hybrid DFT (HSE06) predicts that Ba2CsBrCl4 (I4/mcm, tetragonal) has a calculated band-gap energy of 6.08 eV. DFT-PBE gives ZrTiNi2Si2 (Pmn21) a calculated band-gap energy of 0.00 eV. As measured, PtO2 (P-3m1) has a band gap of 1.3 eV (film, optical). HSE06+D3 predicts that PtO2 (P-31m, trigonal) has a calculated band-gap energy of 1.66 eV. hybrid DFT (HSE06) gives elpasolite YNaRb2F6 a calculated band-gap energy of 8.84 eV.